Calculated properties

1. cubic Cs2AgInCl6, under biaxial strain of +4.5% in the (001) plane: PBE0@PBE theoretical band gap 2.99 eV
2. ordered Ge0.25Si0.75 [P2/m, #10]: HSE theoretical band gap 1.02 eV
3. TaHf5 [P-62m, #189]: LDA theoretical band gap 0.00 eV
4. ZrTi2N3 [Cmcm, #63]: GGA-PBEsol theoretical band gap 0.00 eV
5. ordered W0.5Mo0.5SSe [P3m1, #156], under biaxial strain of -0.5% in the (0001) plane: LDA theoretical band gap 0.67 eV [measured: W0.5Mo0.5SSe (alloy, P63/mmc): optical gap 1.74 eV (nanostructure, UV-Vis absorbance)]
6. ZrTaNb2N4 [P3m1], -1.2% biaxial strain in the (0001) plane: LDA theoretical band gap 0.00 eV
7. ordered Mg0.25Zn0.75O [P3m1, #156], +1.6% (0001) biaxial strain, out-of-plane dimension fixed: HSE06@PBE theoretical band gap 2.92 eV [measured: Mg0.25Zn0.75O (alloy, P63mc): band gap 3.83 eV (film, optical absorption)]
8. wurtzite GaN, +1.5% axial strain along [11-20] at fixed cross-section: GW (G0W0 from PBE) theoretical band gap 2.88 eV [measured: unstrained GaN (wurtzite, P63mc): band gap 3.44 eV (300 K)]
9. half-Heusler HfNiSi, uniaxial [001] strain of +0.75%: HSE theoretical band gap 0.86 eV
10. Ag3Cl2Br [I4/mmm]: GGA-PBE theoretical band gap 0.67 eV
11. ordered Mg0.5Cd0.25Zn0.25O [R3m, #160], at 4.5 GPa: PBE0 theoretical band gap 3.69 eV
12. SnGeSb4Se8 [Cm]: r²SCAN theoretical band gap 0.39 eV